Calculated properties

Within PBEsol, tetragonal intermetallic CrAl3 in I4/mmm, #139 is found to have an atomic volume of 14.1 Å^3/atom.

Within MACE-MPA-0 (machine-learned potential), rhombohedral intermetallic NiHf in R-3m, #166 is found to have an atomic volume of 17.4 Å^3/atom.

Within HSE06, rhombohedral PbInTlCaI6 in R3, #146 is found to have an atomic volume of 45.9 Å^3/atom.

When NaNbO2 (P63/mmc) is measured, the volume is 11.01 Å³/atom (diffraction). Within MACE-MPA-0 (machine-learned potential), hexagonal sodium niobium oxide NaNbO2 in P-6m2, #187 is found to have an atomic volume of 11.7 Å^3/atom.

Hg2Pt2Ga in P4/mbm was studied in PET-OMat-S (machine-learned potential), where its atomic volume equals 19.1 Å^3/atom.

Ni3AgSn2Sb in Cm (at 8 GPa) was studied in r2SCAN, where its atomic volume equals 16.2 Å^3/atom.

Within SevenNet-0 (machine-learned potential), tetragonal AgEuTeF in P4/nmm, #129 is found to have an atomic volume of 22.5 Å^3/atom.

Within PBEsol, monoclinic Cu2SiS3 in Cc, #9 (+3% isotropic strain within the (001) plane) is found to have an atomic volume of 17.7 Å^3/atom.

Within r²SCAN+SOC, orthorhombic intermetallic NbPd2 in Immm, #71 (+1.2% isotropic strain within the (001) plane) is found to have an atomic volume of 15.8 Å^3/atom.

Cd2Be4Se3Te3 in P3m1 was studied in GAM, where its atomic volume equals 25.2 Å^3/atom.

Within PBEsol, orthorhombic titanium niobium antimonide Ti2NbSb in Ama2, #40 (-1.5% isotropic strain within the (001) plane) is found to have an atomic volume of 17.2 Å^3/atom.

Within PBEsol, Sn8Si7C in R3m is found to have an atomic volume of 25.5 Å^3/atom.

Within PBEsol, tetragonal intermetallic CdPt5Pd2 in I4/mmm, #139 is found to have an atomic volume of 15.2 Å^3/atom.

Within PBEsol, orthorhombic intermetallic CrRh in Amm2, #38 is found to have an atomic volume of 12.5 Å^3/atom.

orthorhombic intermetallic VIrRhCo in Pmmm, #47 (at 2 GPa) was studied in AM05, where its atomic volume equals 12.4 Å^3/atom.

monoclinic Hf3Se4Te2 in C2/m, #12 (at 0.5 GPa) was studied in r²SCAN+D3(BJ), where its atomic volume equals 26.8 Å^3/atom.